DFT (r2SCAN) predicts that Mg₂TiO₃ (#166) has a volume of 9.3 Å³ per atom.
r2SCAN+DMFT at 600 K with a fixed double counting predicts that Co₈Ir (#139) has a resistivity's change with a tenth of the assumed scattering rate of 46 %.
r2SCAN+rVV10, for the best-conducting or the mean polarisation gives MnHf₄S₈ (#216) (wavelength: 555, thickness: 200) (remark: above a zero of ε1 at 1.30 eV that is too damped to count) an energy of the lowest plasmon for the best-conducting or the mean polarisation of 19.98 eV.
DFT (PBEsol) gives CoBe₃Al₂ (#194) a bulk modulus of 142 GPa.
DFT (r2SCAN) predicts that Ca₅Mg₁₂Al₁₂ (#217) has a bulk modulus of 50 GPa.
DFT (r2SCAN) gives Tb₂ScNi₆Al₉ (#191) (remark: 4f moments left out) a magnetic moment of 0.00 μB per atom.
DFT (r2SCAN) predicts that the (210) surface of LiAuGa2 (Fm-3m) (remark: perhaps lowered by a distortion) has a surface energy of 0.46 J/m².
DFT (r2SCAN) gives Cu₄Zn₃Al (#229) a theoretical band gap of 0.00 eV.
r2SCAN with independent particles and HSE06's gap, at long wavelengths gives LiMg₄Au₃Al₄O₁₂ (#12) a long-wave birefringence by independent particles of 0.314 and a long-wave refractive index by independent particles of 2.23.
rev-vdW-DF2 predicts that SnGe₂Te₄ (#166) has a magnetic moment of 0.00 μB per atom.
r2SCAN+rVV10 predicts that D024 ZrPd₃ has a formation energy of -0.85 eV per atom. In experiments on it, the formation enthalpy is -337.6 kJ/mol (powder, direct synthesis calorimetry).
r2SCAN+U predicts that BiMnGaO₅ (#55) has a free path beyond which half of the heat is carried at 300 K by the Boltzmann equation in r2SCAN+U of 45.8 nm and a share of the heat-carrying phonons' scattering that is by four-phonon collisions at 300 K by the Boltzmann equation in r2SCAN+U of 5.3 %.
DFT (r2SCAN) gives CuBSe₂ (#33) a shear modulus of 56 GPa and a Young's modulus of 140 GPa.
DD-r2SCANH with spin-orbit coupling predicts that Rb₃MgTiBr₉ (#162) has an excess of the least direct gap over the band gap by DD-r2SCANH of 0.00 eV.
DFT (r2SCAN) predicts that ScNbB₄ (#191) (spin-orbit: if heavy) has a phonon-limited resistivity at 300 K along the best direction in r2SCAN, with any correction for spin-orbit coupling of 6.90 μΩ cm, a ratio of the highest to the lowest resistivity by direction in r2SCAN, with any correction for spin-orbit coupling of 1.76, a phonon-limited resistivity at 77 K by Ziman's formula in r2SCAN, with any correction for spin-orbit coupling of 0.35 μΩ cm, a rise of the phonon-limited resistivity with temperature at 300 K in r2SCAN, with any correction for spin-orbit coupling of 0.525 % per K, a Drude lifetime of the electrons at 300 K in r2SCAN, with any correction for spin-orbit coupling of 31.0 fs and a plasma energy in r2SCAN, with any correction for spin-orbit coupling of 4.43 eV.
hybrid DFT (HSE06) gives SiC (#164) a formation energy of -0.15 eV per atom. In experiments on SiC (phase not stated), the formation enthalpy is -65.3 kJ/mol (298 K).
DFT (r2SCAN) predicts that FeSn (#123) has a volume of 16.6 Å³ per atom. In the lab, FeSn (P6/mmm) shows a volume of 18.15 Å³/atom (diffraction).
DFT (r2SCAN) predicts that the (0001) surface of KInW2O8 (P-3m1) has a surface energy of 0.25 J/m².
Boltzmann equation in r2SCAN, with Be's mass set to 24.3 predicts that MgBeSe₂ (#122) (temperature: 300, grain: 20, mass of: Be, mass: 24.3) has a share of the lattice thermal conductivity that is tunnelling between modes at 300 K by the Boltzmann equation in r2SCAN, with one element's mass changed of 0.87 %, a share of the heat-carrying phonons' scattering that is by four-phonon collisions at 300 K by the Boltzmann equation in r2SCAN, with one element's mass changed of 7.5 %, a free path beyond which half of the heat is carried at 300 K by the Boltzmann equation in r2SCAN, with one element's mass changed of 90.8 nm, a lattice thermal conductivity along a at 300 K by the Boltzmann equation in r2SCAN, with one element's mass changed of 17.75 W/(m K), a lattice thermal conductivity along b at 300 K by the Boltzmann equation in r2SCAN, with one element's mass changed of 17.75 W/(m K) and a lattice thermal conductivity along c at 300 K by the Boltzmann equation in r2SCAN, with one element's mass changed of 15.93 W/(m K).
DFT (r2SCAN) predicts that Sn₅Ge (#68) has a magnetic moment of 0.00 μB per atom.
phonons at Γ and the response to a field (r2SCAN+rVV10) gives Ge₂Te₃ (#1) a static permittivity, as AMSET was given it of 10.2 and a polar phonon's effective energy of 14 meV.
r2SCANh gives ordered Hg₀.₅Zn₀.₅SiAs₁.₅P₀.₅ (#1) a theoretical band gap of 1.90 eV.
DFT (r2SCAN) predicts that Sr₄Ti₄O₁₁ (#123) has a magnetic moment of 0.00 μB per atom.
Boltzmann equation in PET-MAD, on a structure that the potential relaxed and DFT didn't predicts that CsBaP (Pbcn) (temperature: 300) has a mean lattice thermal conductivity at 300 K by the Boltzmann equation in a learned potential of 0.61 W/(m K), a lattice thermal conductivity in its best direction at 300 K by the Boltzmann equation in a learned potential of 0.75 W/(m K), a lattice thermal conductivity in its worst direction at 300 K by the Boltzmann equation in a learned potential of 0.49 W/(m K), a ratio of the best direction's lattice thermal conductivity to the worst's at 300 K by the Boltzmann equation in a learned potential of 1.52, a mean lattice thermal conductivity with one isotope of each element at 300 K by the Boltzmann equation in a learned potential of 0.61 W/(m K) and a mean width of the phonons, as a share of their frequency, at 300 K by the Boltzmann equation in a learned potential of 3.52 %.
r2SCAN+rVV10 predicts that Cs2PtI6 (Fm-3m) has a shear modulus of 8 GPa and a Young's modulus of 20 GPa.
DFT (r2SCAN) gives ordered Hf₀.₅Ti₀.₅Pt₃ (#194) a volume of 15.6 Å³ per atom.
DFT (r2SCAN) gives In₃GeO₆ (#206) a shear modulus of 60 GPa and a Young's modulus of 159 GPa.
r2SCAN+U gives CuO (#10) a formation energy of -0.78 eV per atom. In experiments on CuO (tenorite, C2/c), the formation enthalpy is -157.3 kJ/mol (298 K).
phonons at Γ and the response to a field (r2SCAN+rVV10) predicts that AuIn₅Te₈ (#111) (temperature: 600, bands: hse06, carriers: holes, doping: 19) has a static permittivity, as AMSET was given it of 13.9 and a polar phonon's effective energy of 15 meV.
Boltzmann equation in r2SCAN+rVV10 gives r-BS (R-3m) (temperature: 300) a mean lattice thermal conductivity at 300 K by the Boltzmann equation in r2SCAN of 156.36 W/(m K), a mean width of the phonons, as a share of their frequency, in r2SCAN with dispersion forces at 300 K of 0.2 % and a share of the lattice thermal conductivity that is tunnelling between modes at 300 K by the Boltzmann equation in r2SCAN of 0.06 %.
DFT (r2SCAN) gives Er₂HfS₅ (#12) (remark: 4f moments left out) a magnetic moment of 0.00 μB per atom.
r2SCAN+rVV10 gives B3AsSe2 (P-3m1) a bulk modulus of 59 GPa.